orthorhombic ZnGeN2 [Pna21], (100) surface, 13.6 Å film
functional: PET-OMat-S (machine-learned potential)
γ_surf: 1.53 J/m²

ordered CdSe₀.₅Te₀.₅ [P3m1]
functional: GGA-PBE
cell volume per atom: 32.7 Å3/atom

V₂Zr₂GeSi [P4mm], Vac_{Ge}⁰ center, 24-atom cell
functional: GGA-PBEsol
mean outward relaxation of the nearest neighbours around the defect: -0.029 Å
maximum host-atom displacement Δr_max: 0.038 Å

WMoSe3Te [P3m1], neutral Mo-on-Te antisite (next to 3 W), 36-atom cell, from the pure elements
functional: rev-vdW-DF2
formation energy E_f: 3.59 eV

Pt₂Si₃ [P6₃/mmc]
functional: GGA-PBE
length of lattice vector a: 3.939 Å
unit-cell edge length c: 12.09 Å
volumetric mass density: 9.699 g/cm³
mean nearest-neighbor separation: 2.478 Å
minimum interatomic distance: 2.434 Å
observed: Pt2Si3 (P63/mmc): a = 3.841, c = 11.924 Å (film, X-ray diffraction)

alpha-PbO2-type germanium oxide, (100) slab, 4.3 Å film
functional: GGA-PBEsol
conduction band minimum below the vacuum level: 6.14 eV

WTaSi₄, (010)-oriented film, about 8 Å thick ({001} on the underlying tetragonal axes), with Ge for the outermost Si
functional: GGA-PBEsol
work function Φ: 4.27 eV

tetragonal tungsten silicide [I4/mmm], Mo_{W} center, under -2.4% of biaxial strain in the (001) plane, 1 in 9
functional: RPBE
remark: doubtful: it includes the strain energy of another functional's geometry
ΔE_sub: -0.50 eV